Computed values

Task: estimate the GLLB-SC result for Si2GeO6 (C2) (-0.75% uniaxial strain along [100]).
Answer: calculated lowest direct bandgap 8.023 eV

Q: What does HSE06 hybrid DFT give for cristobalite-type aluminium phosphate (I-4)?
A: The calculated lowest direct bandgap is 7.440 eV.

Q: What does HSE06@PBE give for ZrO2 (P42/nmc) (+2% uniaxial strain along [110], other dimensions held)?
A: The calculated lowest direct bandgap is 6.020 eV.
In experiments on ZrO2 (tetragonal, P42/nmc), the smallest direct gap is 5.87 eV (film, nanostructure, 5 nm layers in Al2O3 nanolaminate, Al2O3 absorption subtracted, optical transmission and reflection).

Q: What does B3LYP give for La2YScO6 (Amm2)?
A: The calculated lowest direct bandgap is 5.583 eV.

Task: estimate the r2SCAN+rVV10 result for SnGeO2 (P4/nmm) ((001)-plane biaxial strain: -0.8%).
Answer: calculated lowest direct bandgap 2.253 eV

Task: estimate the HSE06 hybrid DFT result for Ba2ScNbO6 (P4/mmm) (uniaxially strained by +1% along [110]).
Answer: calculated lowest direct bandgap 1.841 eV

Task: estimate the HSE06 hybrid DFT result for In2AlP2As (P3m1).
Answer: calculated lowest direct bandgap 1.415 eV

Q: What does SCAN give for magnesium orthosilicate (Mg2SiO4) (P-3m1) (pressure: 7.5 GPa)?
A: The calculated lowest direct bandgap is 5.957 eV.
In the lab, Mg2SiO4 (forsterite, Pnma) at ambient pressure shows a band gap of 8.8 eV (298 K, approximate value).

Q: What does PBEsol+D3(BJ) give for Ca2SSe (P-6m2)?
A: The calculated lowest direct bandgap is 2.786 eV.

Q: What does HSE06@PBE give for HfZrN2F2 (P-4m2) (under uniaxial strain of +3% in the [110] direction, other dimensions fixed)?
A: The calculated lowest direct bandgap is 5.036 eV.

Q: What does HSE06@PBE give for Ba2BiTaO6 (C2/m)?
A: The calculated lowest direct bandgap is 3.742 eV.
Experimentally, Ba2BiTaO6 (R-3) has a band gap of 3.2 eV (film, 40 nm, optical absorption).

Task: estimate the HSE06@PBE result for ferroelectric LiTaO3 (R3c) (+2% uniaxial strain along [11-20]).
Answer: calculated lowest direct bandgap 5.609 eV
Experimentally, unstrained LiTaO3 (R3c) has a smallest direct gap of 4.9 eV (298 K).

Task: estimate the GW (G0W0@PBE) result for In2AlP3 (I-4m2).
Answer: calculated lowest direct bandgap 1.954 eV

Task: estimate the HSE06@PBE result for In2GaAlO6 (R3) (uniaxially strained by -0.75% along [1-100]).
Answer: calculated lowest direct bandgap 3.802 eV

Task: estimate the DFT (PBE) result for monoclinic indium germanate (uniaxially strained by -1.5% along [001]).
Answer: calculated lowest direct bandgap 1.995 eV
Experimentally, unstrained In2Ge2O7 (C2/m) has a band gap of 4.43 eV.

Q: What does r2SCAN+rVV10 give for As3N5 (Imm2) ((100)-plane biaxial strain: +1.2%)?
A: The calculated lowest direct bandgap is 2.106 eV.

Task: estimate the DFT (PBE) result for a sheet of SnGeSSe (+1% uniaxial strain along a shortest lattice vector).
Answer: calculated lowest direct bandgap 1.065 eV

Task: estimate the GLLB-SC result for WMoS3Se (P3m1) (under biaxial strain of -1.5% in the (0001) plane, other dimensions fixed).
Answer: calculated lowest direct bandgap 1.625 eV

Task: estimate the WC result for cristobalite-type boron phosphate.
Answer: calculated lowest direct bandgap 7.539 eV

Q: What does PBE+D3(BJ) give for HfZrSe4 (P-3m1) ((0001)-plane biaxial strain: +1%)?
A: The calculated lowest direct bandgap is 0.894 eV.

Task: estimate the DFT (PBE) result for Al2AsSb (R3m).
Answer: calculated lowest direct bandgap 0.512 eV

Q: What does AM05 give for α-NaS (P-62m)?
A: The calculated lowest direct bandgap is 1.637 eV.

Task: estimate the PBE+D3(BJ) result for W2SSe3 (P3m1) (uniaxially strained by -0.5% along [1-100]).
Answer: calculated lowest direct bandgap 1.347 eV

Q: What does HSE06@PBE give for Ga3P2Sb (I-4m2) ((110)-plane biaxial strain: -3%)?
A: The calculated lowest direct bandgap is 1.054 eV.
Experiment gives Ga3P2Sb (alloy, F-43m) a band gap of 1.7 eV (film, spectroscopic ellipsometry).